First-principles data

Y5Sn3 (P63/mcm), Sb substituting for Sn, 1 in 12 / HSE06 / electronic density of states near the Fermi level (within about 0.4 eV) 0.474 states/eV per atom
WPt (Pmma) / AM05 / electronic density of states near the Fermi level (within about 0.4 eV) 0.621 states/eV per atom
SrYAu2Zn2 (P-3m1) / vdW-DF2 / electronic density of states near the Fermi level (within about 0.2 eV) 0.661 states/eV per atom
zinc-blende beryllium selenide (F-43m), point defect Ge_{Se}, 1 in every 27 substituted / PBEsol (remark: doubtful) / substitutional energy 4.45 eV
Ni6Zn2Ge (P-62m), (10-10) surface, t_film = 17.6 Å / r2SCAN / average nearest-neighbor distance 2.406 Å / slab thickness between the outermost nuclei 15.79 Å / smallest interatomic separation 2.352 Å
Ba2SrRuSb2O6 (P-3m1) / OFR2 / electronic density of states near the Fermi level (within about 0.4 eV) 0.332 states/eV per atom
NiBi2O6 (P4_2/mnm) / PBEsol+SOC / electronic density of states near the Fermi level (within about 0.4 eV) 0.365 states/eV per atom / largest orbital moment magnitude on any atom 0.061 μB
VMoF6 (R-3), point defect Vac_{Mo}^{0}, simulation box of 32 atoms / PBEsol+U / calculated gap between the highest occupied and lowest unoccupied levels 0.304 eV
LaOH (R-3m), (11-20) surface, 10.0 Å film / PBEsol / surface formation energy 0.88 J m-2
BaInTeO6 (P312), (11-20) surface, 8.2 Å film / HISS (remark: doubtful: it includes the strain energy of another functional's geometry) / surface formation energy 0.93 J m-2
Cu2CdSnTe4 (I-42m), point defect Se_{Te}, 1 in every 16 substituted / PBEsol / substitutional energy -0.26 eV
Ga6Al2P5Sb3 (R3m), neutral P-on-Al antisite (site 2 of 2), 48-atom cell, from the pure elements / HSE06 (remark: doubtful: it includes the strain energy of another functional's geometry) / defect formation enthalpy ΔH_f 2.26 eV
Ca3Zn2Si4 (C2/m), (010) surface, 4.1 Å film / HSE06 / electronic density of states near the Fermi level (within about 0.2 eV) 0.491 states/eV per atom
chalcopyrite silver indium sulfide (I-42d), point defect Se_{In}, 1 in every 8 substituted / r2SCAN / substitutional energy 3.86 eV
Ga6N5Sb (Pm), point defect N_{Ga}^{0} (site 1 of 6), 24-atom supercell, referenced to the pure elements / PBEsol / defect formation enthalpy ΔH_f 1.69 eV
SnSi11 (P31m), neutral O interstitial, 36-atom cell, Si-rich / PBEsol / defect formation enthalpy ΔH_f -2.76 eV
Hf3Mn2Ag (P4/mmm), (110) surface, 8.8 Å film / PBEsol / average nearest-neighbor distance 2.632 Å / slab thickness between the outermost nuclei 6.729 Å / smallest interatomic separation 2.553 Å
Sr4PSbI2 (P2/m), point defect Sn_{Sb}, 1 in every 4 substituted / HSE06 / calculated largest eigenvalue gap in the neighborhood of the Fermi level 0.843 eV / calculated gap between the highest occupied and lowest unoccupied levels 0.843 eV / net magnetic moment of the simulation cell (spin only) 1 μB / largest single-site spin moment (m_max) 0.397 μB
Ba2Au (I4/mmm) / r2SCAN / lattice constant a 4.062 Å / lattice parameter c 15.26 Å
In2Al6AsSb7 (P3m1), Ge substituting for In (next to 3 As and 1 Sb), 1 in 6 / PBEsol / substitutional energy 1.09 eV
Bi3InTe6 (Cmc21) / HSE06 / lattice constant a 12.50 Å / b 15.62 Å / lattice parameter c 7.376 Å / volumetric mass density 6.951 g cm⁻³ / average nearest-neighbor distance 2.935 Å / smallest interatomic separation 2.765 Å
K2RuCl4Br2 (I4/mmm), (101) surface, t_film = 11.4 Å / r2SCAN / net spin moment 0.22 Bohr magnetons per atom
ZrSb (Cmcm), (010) surface, t_film = 15.6 Å / HSE06 / electron work function 4.60 eV
Cd2ZnSe3 (Imm2), point defect Au_{Cd}, 1 in every 10 substituted / HSE06 / calculated largest eigenvalue gap in the neighborhood of the Fermi level 1.280 eV / calculated gap between the highest occupied and lowest unoccupied levels 0.000 eV [lab value: undoped Cd2ZnSe3 (alloy, P63mc): band gap = 1.99 eV (295 K, photoluminescence)]